Simulation summary

According to DFT (r2SCAN), germanium has a volume of 22.9 Å³/atom. When it is measured, the volume is 22.64 Å³/atom (298 K, diffraction).
According to PET-MAD-S 1.6 (machine-learned potential), niobium pentoxide (space group Cmmm, orthorhombic) has a volume of 13.8 Å³/atom. As measured, Nb2O5 (C2/c) has a volume of 11.91 Å³/atom (diffraction).
At the DFT (PBEsol) level, Sn2SiGeO8 (space group I-4, tetragonal) shows a volume of 10.1 Å³/atom.
According to DFT (PBEsol), face-centered cubic antimony (remark: doubtful) has a volume of 26.2 Å³/atom. In the lab, it shows a volume of 24.49 Å³/atom (diffraction).
At the DFT (PBE) level, WMo3 (space group P2/m, monoclinic) (under uniaxial strain of +4.5% in the [100] direction) shows a volume of 16.2 Å³/atom.
At the DFT (PBEsol) level, Ga3BAs3Sb (space group Cm, monoclinic) shows a volume of 21.8 Å³/atom.
At the PET-OMat-S (machine-learned potential) level, ZrHfO4 (space group P-4m2) shows a volume of 11.4 Å³/atom.
At the PBE+D3(BJ) level, Nb2WMoS8 (space group Pmm2, orthorhombic) shows a volume of 18.1 Å³/atom.
At the DFT (LDA) level, PtNiSi (space group F-43m) (at 5 GPa) shows a volume of 13.6 Å³/atom.
At the DFT (PBE) level, silver cobalt oxide (space group P6_3/mmc, hexagonal) shows a volume of 11.2 Å³/atom.
According to DFT (PBEsol), LaY (space group P-6m2, hexagonal) has a volume of 32.8 Å³/atom.
According to SevenNet-0 (machine-learned potential), Rb2SeCl3I3 (space group R3m, rhombohedral) (external pressure of 2 GPa) has a volume of 32.5 Å³/atom.
According to DFT (PBE), anatase titanium dioxide (under uniaxial strain of -2.25% in the [001] direction) has a volume of 11.6 Å³/atom. Experimentally, unstrained TiO2 (I41/amd) has a volume of 11.17 Å³/atom (diffraction).
According to CHGNet 0.3.0 (machine-learned potential), Al3GaN4 (space group P3m1, trigonal) has a volume of 10.9 Å³/atom.
According to DFT (PBEsol), Cd2NF (space group R-3m, rhombohedral) (under uniaxial strain of +1% in the [0001] direction) has a volume of 14.2 Å³/atom.
According to DFT (LDA), ZrO2 (space group P42/nmc) (+3% uniaxial strain along [110]) has a volume of 11.0 Å³/atom. In experiments on unstrained ZrO2 (P42/nmc), the volume is 11.13 Å³/atom (diffraction).
According to SevenNet-0 (machine-learned potential), Sc2InGaO6 (space group R3, rhombohedral) has a volume of 11.8 Å³/atom.
At the DFT (LDA) level, NaSn3 (space group Pm-3m, cubic) (under uniaxial strain of +2.4% in the [001] direction) shows a volume of 25.0 Å³/atom.
According to Tersoff (force field), Ge7Si (space group Pmm2, orthorhombic) ((100) in-plane biaxial strain of -3%) has a volume of 21.3 Å³/atom.
According to DFT (PBE), PtNiGeSi (space group Pm, monoclinic) (external pressure of 5 GPa) has a volume of 14.1 Å³/atom.
According to DFT (PBEsol), TiSnSi8C10 (space group R3m) has a volume of 11.1 Å³/atom.
According to MACE-MPA-0 (machine-learned potential), indium phosphide (space group R-3m, rhombohedral) (external pressure of 12 GPa) (remark: doubtful: it relaxed to a cell whose proportions differ from the given one's by over 8%) has a volume of 22.7 Å³/atom. Experimentally, InP (F-43m) at ambient pressure has a volume of 25.41 Å³/atom (diffraction).
According to PET-MAD-S 1.6 (machine-learned potential), ZrAgGe (space group I4/mmm, tetragonal) has a volume of 18.4 Å³/atom.
At the DFT (PBEsol) level, Cu4ClI3 (space group Cm, monoclinic) (external pressure of 1 GPa) shows a volume of 23.8 Å³/atom.